First-principles data

Compound  Symmetry  Case  Theory  Mean atomic volume [A^3/atom]  experiment
TaWMo  Fmm2  -  MACE-MPA-0 (machine-learned potential)  16.6  -
HfTiNbN3  I4mm  +1% uniaxial strain along [110]  rev-vdW-DF2  10.8  -
Hf2ZrMoN4  #156  pressurized to 5 GPa  MACE-MPA-0 (machine-learned potential)  11.6  -
PbH4  Cmcm  -  PBEsol  11.3  -
PtPdSi2  #31  under uniaxial strain of -3% in the [010] direction  PET-MAD-S 1.6 (machine-learned potential)  14.8  -
zirconium monosulfide (ZrS)  #129  +2% (100) biaxial strain  PBEsol  17.6  unstrained ZrS (P4/nmm): volume 19.88 Å³/atom (diffraction)
B2NP  R-3m  -  rev-vdW-DF2  7.9  -
ordered Ta0.5Nb0.5N  #25  -  PBE  10.9  -
Y3Ni13B2  #191  +0.5% (0001) biaxial strain  CHGNet 0.3.0 (machine-learned potential)  12.9  -
ZnGeO2  #99  -  r2SCAN+rVV10  14.4  -
ordered W0.75Mo0.25S1.75Se0.25  #156  +2% (0001) biaxial strain  optB88-vdW  19.4  -
Ga2Al2N3As  #6  under uniaxial strain of +1% in the [100] direction  PET-OMAD-S (machine-learned potential)  13.4  -